formula & space group & case & lab value & method & remark & result \\
\hline
BN & F-43m & (110) surface, 7.7 Å film & BN (cubic, F-43m): electron affinity = -0.3 eV & PW91 & - & electron affinity χ 4.2 eV \\
W2S3Se & Cm & sheet, 2 layers & - & PET-OMAD-S+D3(BJ) (machine-learned potential) & - & cleaving energy 0.9 J/m2 \\
NbSi$_2$ & P3$_2$12, No. 153 & neutral O interstitial, 27-atom supercell, Nb-rich conditions & - & DFT (PBEsol) & - & E$_{form}$ -0.4 eV \\
InAgCs$_2$Cl$_2$F$_4$ & I4/mmm, No. 139 & - & - & DFT (PBEsol) & doubtful: the cell and its end members may not have kept one structure & mixing enthalpy with respect to Fm-3m Cs$_2$AgInCl$_6$ and Fm-3m Cs$_2$AgInF$_6$ 36.01 meV/atom \\
ordered HfSe$_{1.5}$S$_{0.5}$ & Cm, No. 8 & ultrathin sheet, 1L & bulk HfSe1.5S0.5 (alloy, P-3m1): band gap = 1.35 eV (300 K, optical absorption edge) & PBE0@PBE & - & calculated bandgap energy 2.0 eV \\
ordered InP$_{0.5}$As$_{0.5}$ & P3m1, No. 156 & - & - & HSE06@PBE & - & calculated bandgap energy 0.7 eV \\
MgGeN$_2$ & R-3m, No. 166 & neutral Mg vacancy defect, 28-site supercell & - & DFT (PBE) & doubtful: the run may have ended in a false, metastable or unconverged electronic or spin state & net spin magnetisation per cell 2.022 μB; largest on-site spin moment 0.141 μB \\
ordered Sn$_{0.375}$Si$_{0.625}$ & Amm2, No. 38 & In-on-Sn substitution (site 2 of 3), 1 out of 12 & - & MACE-MPA-0 (machine-learned potential) & - & substitutional energy 0.1 eV \\
ordered Ga$_{0.4}$Al$_{0.6}$P & Cm, No. 8 & - & - & r2SCAN meta-GGA & - & cell parameter a 12.81 Å; lattice parameter b 3.866 Å; lattice parameter c 9.461 Å \\
CoPtSi2 & Pmc21 & (010) surface, 5.9 Å film & - & DFT (PBEsol) & - & γ$_{surf}$ 2.4 J/m2 \\
CoMnSrAs$_2$ & I-4m2, No. 119 & - & - & vdW-DF & doubtful & density of states within about 0.4 eV of the Fermi energy 0.713 states/eV per atom; near-E$_F$ spin polarization -19.40 %; largest on-site spin moment 1.781 μB \\
Zn2SSe & P63mc & (10-10) surface, 6.8 Å film & - & HSE06@PBE & - & valence band maximum below the vacuum level 6.4 eV \\
GaAlYLaO$_6$ & R3, No. 146 & neutral Y vacancy defect, 40-site supercell, all Δμ = 0 relative to the elemental phases & - & DFT (PBE) & - & E$_{form}$ 11.8 eV \\
MnP-type CrP & Pnma & (001) surface, 8.9 Å film & - & DFT (PBE) & doubtful & γ$_{surf}$ 2.1 J/m2 \\
c-Si & - & - & shear modulus = 66.5 GPa, Young's modulus = 170 GPa (single crystal, LSI chip), C11 = 166 GPa (cubic, single crystal, 298 K), C12 = 64 GPa (cubic, single crystal, 298 K), C44 = 79.57 GPa (diamond, 293 K), Poisson's ratio = 0.279 & DFT (PBEsol) & - & G$_{Hill}$ 61.19 GPa; Hill-averaged Young's modulus 150.7 GPa; second-order elastic constant C$_{11}$ 156.1 GPa; second-order elastic constant C$_{12}$ 62.38 GPa; second-order elastic constant C$_{44}$ 73.14 GPa; ν$_H$ 0.232 \\
Zn$_6$STe$_5$ & P1, No. 1 & - & - & MACE-MPA-0 (machine-learned potential) & - & volume 28 Å^3/atom \\
In2PSb & P3m1 & (11-20) surface, 8.9 Å film & - & DFT-LDA & doubtful: it includes the strain energy of another functional's geometry & γ$_{surf}$ 0.5 J/m2 \\
NbScN$_2$Br$_2$ & Pmm2, No. 25 & ultrathin sheet, 2L & - & MACE-MPA-0+D3(BJ) (machine-learned potential) & - & cleaving energy 0.3 J/m2 \\
Co$_4$ZrCaSi$_4$(010) slab & C2/m, No. 12 & d$_{slab}$ = 7.6 Å & - & r2SCAN meta-GGA & - & electron work function 4.3 eV \\
rutile VO$_2$ & - & N-on-O substitution, 1 out of 16 & - & DFT (PBEsol) & - & cell parameter a 4.544 Å; lattice parameter c 2.802 Å; ⟨d$_{NN}$⟩ (dopant site, 3-fold coordination) 1.850 Å; volume change per atom 0.143 % \\
Sn$_3$CuAu$_2$ & P-3m1, No. 164 & As-on-Sn substitution (site 1 of 3), 1 out of 18 & - & DFT (PBEsol) & - & cell parameter a 4.252 Å; lattice parameter c 16.02 Å; ⟨d$_{NN}$⟩ (dopant site, 6-fold coordination) 2.699 Å; volume change per atom -0.663 % \\
α-GeTe & R3m & neutral Ge vacancy, 32-atom cell & undoped GeTe (R3m): optical gap = 0.8 eV (crystalline, approximate absorption edge, probably Burstein-shifted above the true gap) & optB88-vdW & - & calculated maximum bandgap in the neighbourhood of the Fermi energy 0.624 eV; calculated energy gap between occupied and unoccupied states 0.000 eV \\
Tl$_5$CdLi$_6$ & P3m1, No. 156 & Sn-on-Tl substitution (site 5 of 5), 1 out of 15 & - & revTPSS & - & density of states within about 0.4 eV of the Fermi energy 0.333 states/eV per atom \\
ScNbGa2 & P4/mmm & (110) surface, 10.2 Å film & - & DFT (PBE) & - & electron work function 3.7 eV \\